Calculated properties

- full-Heusler FeCo$_{2}$Si: PBE net magnetization 1.37 μB/atom [expt.: saturation moment per atom = 1.492 μB (L2_1 Heusler, 5 K, SQUID magnetometry)]
- InAlO3 in C2/m: PBE electron effective mass 0.25 m0
- NbMoGe2Si2 in Pm, +1.5% biaxial strain in the (001) plane: PBEsol mean density of states in a window of roughly ±0.4 eV centred on E$_{F}$ 0.351 states/eV per atom
- Pb$_{2}$BiTaO$_{6}$ in Amm2: r2SCAN+rVV10 electron effective mass 0.57 m0
- HfNiSi2 in Pmma: PBEsol mean density of states in a window of roughly ±0.2 eV centred on E$_{F}$ 0.441 states/eV per atom
- Sb4AlP2As3 in I-4m2: PET-OMat-S (machine-learned potential) (remark: without LO-TO splitting) highest Γ-point phonon frequency 324 1/cm
- LiSbSe2 in Cmme: r2SCAN ρ$_{calc}$ 5.122 g/cm3, average nearest-neighbour interatomic distance 2.807 Å, lattice parameter a 8.032 Å, lattice constant b 11.51 Å, unit cell dimension c 8.040 Å
- Ge$_{2}$Sc$_{2}$Te$_{5}$ in P-3m1, P-3m1 chemical order, 14% hetero-pairs: PBE mean density of states in a window of roughly ±0.4 eV centred on E$_{F}$ 0.213 states/eV per atom
- SnTiS2Se2 in P2/m: PBE+D3(BJ) ΔE$_{f}$ -0.77 eV/atom
- wurtzite AlAs in P63mc: r2SCAN mean atomic volume 22.9 Å3/atom [expt.: AlAs (F-43m): volume = 22.67 Å³/atom (diffraction)]
- ordered Hf$_{0.5}$Ti$_{0.5}$S$_{3}$, 2D sheet, under an in-plane biaxial strain of +1%: PBE (remark: doubtful) IP 5.80 eV
- AgCuCl$_{2}$ in P3m1, (0001) in-plane biaxial strain of +2.4%: GFN1-xTB (tight binding) strain energy 4.197 meV/atom, mean in-plane stress σ$_{∥}$ (positive = tensile) 1.218 GPa
- Li$_{3}$In in Fm-3m, ε_[110] = -3%, uniaxial: PBE mean atomic volume 18.2 Å3/atom
- CoNiTe$_{2}$ in P-3m1: PBEsol (remark: without LO-TO splitting) highest Γ-point phonon frequency 241 1/cm
- ordered W$_{0.5}$Mo$_{0.5}$Se$_{2}$ in P-6m2: optB88-vdW C$_{33}$ 47.45 GPa, C$_{44}$ 12.38 GPa, Poisson's ratio ν$_{H}$ in the Hill approximation 0.234
- wurtzite-derived zinc silicon nitride, (001) in-plane biaxial strain of -0.5%: TPSS harmonic average of the effective mass of holes over crystal directions 1.197 m0
- GaAl$_{2}$PAs$_{2}$ in I-4m2: PET-MAD-S 1.6 (machine-learned potential) mean atomic volume 22.1 Å3/atom
- Co2NiSi2 in P-4c2: PBE lattice parameter a 5.217 Å, unit cell dimension c 8.859 Å
- B8 barium oxide: GW (G₀W₀@PBEsol) theoretical energy gap 3.68 eV [expt.: BaO (Fm-3m): band gap = 3.8 eV]
- LaPd$_{3}$Se$_{4}$ in Pm-3n, (110) in-plane biaxial strain of +1.5%: vdW-DF-cx theoretical energy gap 0.00 eV
- cobalt monoboride (CoB) in Pnma, at 20 GPa: r2SCAN m.p. 2281 K [expt.: CoB (orthorhombic, Pnma) at ambient pressure: melting point = 1460 °C]
- ordered In$_{0.75}$Al$_{0.25}$N in Pm, (001) in-plane biaxial strain of +3%: r2SCAN harmonic average of the effective mass of holes over crystal directions 0.252 m0, strain energy 20.09 meV/atom, mean in-plane stress σ$_{∥}$ (positive = tensile) 7.603 GPa
- Ruddlesden–Popper Li$_{2}$SrNb$_{2}$O$_{7}$ in I4/mmm, (001) in-plane biaxial strain of -1%: PBE lattice parameter a 3.940 Å, unit cell dimension c 18.59 Å, ρ$_{calc}$ 4.596 g/cm3, average nearest-neighbour interatomic distance 2.041 Å, shortest bond length from Nb to its first coordination sphere 1.886 Å, distance from niobium to the furthest atom in its first coordination sphere 2.132 Å [expt.: unstrained Li2SrNb2O7 (I4/mmm): a = 3.958, c = 18.011 Å (diffraction)]
- ZrGeSi2O8 in C2/m, +2.4% biaxial strain in the (001) plane: HSE06@PBE theoretical energy gap 4.91 eV
- GeBi2STe3, sheet, +4.5% uniaxial strain in its plane, at right angles to a shortest lattice vector: LDA (remark: doubtful) IP 5.57 eV
- HfTi$_{2}$SiO$_{8}$ in Pm, +3% [010] uniaxial strain, lateral dimensions fixed: GLLB-SC electron effective mass 1.67 m0
- 2H-tin disulfide in P-3m1: PBE+D3 Hill shear modulus 22.32 GPa, modulus of elasticity (Hill average) 55.42 GPa, relative energy E$_{rel}$ (reference: Fd-3m structure) -7.38 meV/atom
- ScFeO$_{3}$ in R-3: PBE ΔE$_{f}$ -2.34 eV/atom
- InNaO in P4/mmm: PBE+D4 mean density of states in a window of roughly ±0.2 eV centred on E$_{F}$ 0.220 states/eV per atom, mean magnitude of the group velocity on the Fermi surface 5.281 10⁵ m/s
- Ti$_{2}$NiCN$_{2}$ in P3m1: MACE-MPA-0 (machine-learned potential) ΔE$_{f}$ -0.80 eV/atom
- ScGa$_{4}$Al$_{3}$N$_{8}$ in Pm, ε_[100] = -3%, uniaxial: LDA theoretical minimum direct band gap 2.725 eV
- Ag$_{3}$In$_{3}$SnSb in Pm, (010) in-plane biaxial strain of -1.2%: PET-OMAD-S (machine-learned potential) strain energy 1.127 meV/atom, mean in-plane stress σ$_{∥}$ (positive = tensile) -0.633 GPa